Simulation summary

Ta2Ti2MgCu2O12 in Pnnn was studied in r²SCAN+U, where its bulk modulus B equals 226 GPa.
In8Sn2O15 in C2/c was studied in DFT-r2SCAN, where its bulk modulus B equals 165 GPa.
NiAs-type VP in P63/mmc was studied in DFT-r2SCAN, where its bulk modulus B equals 122 GPa.
Within DFT-r2SCAN, NbHfCN in P4/mmm is found to have a bulk modulus B of 292 GPa.
HgAs2 in P-3m1 was studied in DFT-r2SCAN, where its bulk modulus B equals 22 GPa.
Within r²SCAN+rVV10, ZnGaSbTe in R3m is found to have a bulk modulus B of 54 GPa.
Mn6PbBa7O20 in Cm was studied in r²SCAN+U, where its bulk modulus B equals 101 GPa.
Within r²SCAN+rVV10, Pd2Se2S in Pmmn is found to have a bulk modulus B of 37 GPa.
In8SbAs7 in F-43m was studied in r²SCAN+rVV10, where its bulk modulus B equals 58 GPa.
Within r²SCAN+rVV10, GaSbTe in R-3m is found to have a bulk modulus B of 24 GPa.
Within r²SCAN+D4, tetragonal zircon BiVO4 in I41/amd is found to have a bulk modulus B of 128 GPa. In the lab, BiVO4 (C2/c) shows a bulk modulus of 150 GPa.
half-Heusler titanium nickel tin was studied in DFT-r2SCAN, where its bulk modulus B equals 137 GPa. When it is measured, the bulk modulus is 124.9 GPa.